moganite (silicon dioxide) (space group C2/c, No. 15) by r2SCAN+rVV10 → mean atomic volume 12 Å³/atom [observed: volume 12.67 Å³/atom (298 K, diffraction)]
CdSnBi2 (space group I-42d, No. 122) by r2SCAN+rVV10 → mean atomic volume 38 Å³/atom